DFT results

L10 PtCo
functional: MACE-MPA-0 (machine-learned potential)
remark: not the ground state
volume: 13.5 Å³ per atom
experimental value: volume = 13.34 Å³/atom (diffraction)

Ca2MnO4 (space group I41/acd)
functional: PBE+U
volume: 11.9 Å³ per atom

Sc2Ge2Te5 (space group P-3m1), under biaxial strain of -0.8% in the (10-10) plane
functional: rev-vdW-DF2
volume: 28.2 Å³ per atom

CoSnO3 (space group R-3)
functional: CHGNet 0.3.0 (machine-learned potential)
volume: 11.7 Å³ per atom

FeB-type TiSi (space group Pnma), +1% uniaxial strain along [001]
functional: PBE
volume: 15.0 Å³ per atom

Cu3Au-type VPt3
functional: PBEsol
volume: 14.4 Å³ per atom
experimental value: volume = 14.49 Å³/atom (diffraction)

HfSn3O8 (space group Cmmm)
functional: r²SCAN
volume: 12.2 Å³ per atom

ordered CdS0.6Se0.4 (space group R3m), -0.75% uniaxial deformation along [0001]
functional: PBEsol
volume: 26.1 Å³ per atom

Hf4ZrC2N3 (space group Imm2), under biaxial strain of -3% in the (001) plane
functional: PET-OMat-S (machine-learned potential)
volume: 11.6 Å³ per atom

ZnSnSi2O7 (space group C2)
functional: rigid-ion Morse (force field)
volume: 11.5 Å³ per atom

CuAu-ordered In0.5Ga0.5Sb (space group P-4m2)
functional: RPBE+D3
volume: 32.5 Å³ per atom

SrCaSb4O12 (space group P-31m)
functional: PBE
volume: 15.0 Å³ per atom

W2MoSi6 (space group C222), -0.75% uniaxial deformation along [100]
functional: PET-OMAD-S (machine-learned potential)
volume: 13.2 Å³ per atom

Y6AlC2Pb (space group P4/mmm)
functional: LDA
volume: 22.1 Å³ per atom

t-ZrO2
functional: PW91
volume: 11.4 Å³ per atom
experimental value: volume = 11.13 Å³/atom (diffraction)

ordered ZrS1.5Se0.5 (space group Cm)
functional: GFN1-xTB (tight binding)
remark: doubtful: it relaxed to a cell whose proportions differ from the given one's by over 8%
volume: 21.7 Å³ per atom